Computed values

compound; space group; case; functional; remark; result; experiment
TiPdGe; P-6m2; -; PBEsol; -; "direction-averaged ρλ 16.20 10⁻¹⁶ Ω m²; basal-plane resistivity scaling figure of merit (ρ0λ) 31.06 10⁻¹⁶ Ω m²; product of resistivity and electron mean free path along the c direction 8.280 10⁻¹⁶ Ω m²; Voigt-Reuss-Hill Poisson ratio ν_VRH 0.324; polycrystalline longitudinal elastic wave velocity vl 5.496 km/s; polycrystalline transverse sound velocity 2.804 km/s"; -
NbRh; P4/mmm; +0.8% biaxial strain in the (100) plane; HSE06; -; mean atomic volume 15.6 Å³ per atom; unstrained NbRh (P4/mmm): volume 15.38 Å³/atom (diffraction)
Cs2Li2ZrSe4; C222; -; PBEsol; -; "average high-frequency dielectric constant 4.301; mean long-wavelength refractive index 2.074"; -
IrPS; P213; +3.6% uniaxial strain along [001]; SevenNet-0 (machine-learned potential); without LO-TO splitting; maximum zone-center phonon frequency (no LO-TO splitting) 359 cm-1; -